Computed values

Hf3ZrO8 in I-42m, tetragonal, ε_biax = +2% in the (001) plane, all other strains zero | DFT (PBEsol) (remark: doubtful) | hole mass (harmonic mean over directions) 1.434 m_e
CoCd2 in Fddd, orthorhombic | BEEF-vdW | magnetic moment 0.4 μB per atom
Cu2CdSnSeTe3 in Cm, monoclinic | DFT (PBEsol) | density of states within about 0.4 eV of the Fermi level 0.132 states/eV per atom
GaAl2B2As5 in R3m | DFT (PBEsol) | hole mass (harmonic mean over directions) 0.166 m_e
GeSi4 in I-4m2, tetragonal | GFN1-xTB (tight binding) | volume 22 Å³ per atom
C14H12F12I2N2 in P-1, triclinic | DFT (LDA) | calculated smallest direct gap 3.763 eV
LaTaN2O in Fmmm, -3% uniaxial strain along [100] | MGGAC | calculated band gap 1.2 eV; vs experiment: unstrained LaTaN2O (phase not stated): optical gap 2.0 eV (powder, diffuse reflectance onset)
Sc2FeVO6 in R3, rhombohedral, (0001) biaxial strain, ε = -2.4% | DFT (r2SCAN) | largest spin moment on one atom 3.915 μB
TiReSTe3 in P3m1 | rVV10 | formation energy -0.3 eV per atom
BaCu2S2 in I4/mmm, tetragonal, uniaxial strain ∥ [110]: +1.5% | DFT (r2SCAN) | lattice constant a 3.903 Å | lattice constant c 12.60 Å | density 5.686 g/cm³ | mean distance to the nearest neighbour 2.563 Å | shortest distance from Ba to its first shell of neighbours 3.251 Å | longest distance from Ba to its first shell of neighbours 3.303 Å; vs experiment: unstrained BaCu2S2 (I4/mmm): a = 3.91 Å
Ta2W3Mo2 in R-3m, rhombohedral | DFT (PBEsol) | formation energy -0.1 eV per atom
CaSc2SiO6 in Cc, monoclinic, at the lattice parameters of CaAl2SiO6 | DFT (r2SCAN) (remark: doubtful) | electron effective mass 3.06 electron masses
In4Ga2Te3Se3 in P3m1, at 2 GPa | HSE06+D3 | calculated smallest direct gap 0.957 eV
Ba2SrCdTe4 in Cmmm, orthorhombic | DFT (PBEsol) | volume 38 Å³ per atom
ScTaO4 in Cmmm, orthorhombic, uniaxial strain ∥ [010]: +2% | SevenNet-0 (machine-learned potential) | volume 12 Å³ per atom
Mo2Al2C in P6_3/mmc, hexagonal, at the lattice parameters of Mo2Ga2C | DFT (r2SCAN) | mean distance to the nearest neighbour 2.278 Å | mean distance from the Al site to its 10 nearest neighbours 2.899 Å